Compound & Space group & Case & Theory & Remark & Result & measured \\
\hline
ScSnN & P-6m2 & - & DFT (LDA) & - & electronic DOS in a window of about ±0.2 eV centered on the Fermi energy 0.250 states/eV per atom & - \\
Mg2Cu3P & R-3m & - & MACE-MPA-0 (machine-learned potential) & - & C44 36.04 GPa; Poisson's ratio (Voigt–Reuss–Hill average) 0.294; longitudinal wave velocity of the polycrystalline aggregate 5.296 km/s; S-wave velocity of the polycrystalline material 2.858 km/s; Debye characteristic temperature from elastic data 389.1 K & - \\
Hf3ZrO8 & I-42m & - & DFT (LDA) & doubtful: it includes the strain energy of another functional's geometry & formation energy from the elements -3.86 eV per atom & - \\
LaAt3 & Cmcm & - & r2SCAN+D3(BJ) & - & formation energy from the elements -1.81 eV per atom & - \\
NiAs-type IrSb & - & +3.6% uniaxial strain along [1-100], other dimensions held & WC & - & electronic DOS in a window of about ±0.2 eV centered on the Fermi energy 0.527 states/eV per atom; mean magnitude of the group velocity on the Fermi surface 6.912 10⁵ m/s & - \\
V6GaSb & Pm-3 & - & PET-OMat-S (machine-learned potential) & - & formation energy from the elements -0.17 eV per atom & - \\
Mg2Si2AsP3 & C2 & - & SCAN+rVV10 & - & electron effective mass 0.34 m₀ & - \\
Li3Ga & Fm-3m & - & r2SCAN+D3(BJ)-ATM & - & formation energy from the elements -0.23 eV per atom & - \\
CuF3 & P6322 & - & BLYP+D3(BJ) & without LO-TO splitting & highest Γ-point phonon frequency 479 cm⁻¹ & - \\
scheelite-type LuVO4 & - & -0.5% biaxial strain in the (110) plane & PET-MAD-S 1.6 (machine-learned potential) & - & atomic volume 11.2 Å3/atom & unstrained LuVO4 (I41/amd): volume 12.80 Å³/atom (298 K, diffraction) \\
AlGa3P4 & P3m1 & +5.4% shear strain between [0001] and [1-100] & GFN1-xTB (tight binding) & - & softest optical mode frequency at q = 0 (negative if unstable) 56.89 cm⁻¹ & - \\
Sr3As2 & P-3m1 & - & DFT-PBEsol & - & mass per unit volume 4.340 g/cm3; nearest-neighbor distance averaged over all atoms 3.131 Å; lattice parameter a 5.208 Å; c-axis lattice parameter 6.723 Å; d_avg (Sr site to first-shell neighbours) 3.202 Å & - \\
Ca2Pt3Cu & R-3m & - & r2SCAN+SOC & - & electronic DOS in a window of about ±0.4 eV centered on the Fermi energy 0.484 states/eV per atom & - \\
SiC & P-4m2 & - & DFT-r2SCAN & - & atomic volume 10.6 Å3/atom & SiC (24-layer polytype, R3m): volume 10.37 Å³/atom (diffraction) \\
Ti3W5 & Im-3m & - & HISS & - & electronic DOS in a window of about ±0.2 eV centered on the Fermi energy 0.952 states/eV per atom & - \\
HgRh2NiC & P4/mmm & - & DFT (LDA) & without LO-TO splitting & highest Γ-point phonon frequency 503 cm⁻¹ & - \\